Simulation summary

Crystal	Space group	Functional	Result	observed
Li-Mg compound Li$_{2}$Mg	P6/mmm, no. 191	DFT (PBE)	atomic volume 20.4 A^3/atom	-
TaON	P2$_{1}$/m, no. 11	r2SCAN meta-GGA	atomic volume 10.8 A^3/atom	TaON (P21/c): volume 10.66 Å³/atom (diffraction)
lanthanum osmium germanide LaOsGe	P4/nmm, no. 129	DFT (PBE)	calculated density 9.90 g/cm3; E$_{hull}$ (compound itself excluded from the hull) 92 meV per atom; cohesive energy (E$_{coh}$) 5.93 eV/atom; electronic density of states at the Fermi level N(E$_{F}$) 0.84 per eV per atom	-
V-Os-Be compound VOsBe	Pnma, no. 62	r2SCAN meta-GGA	atomic volume 11.8 A^3/atom	-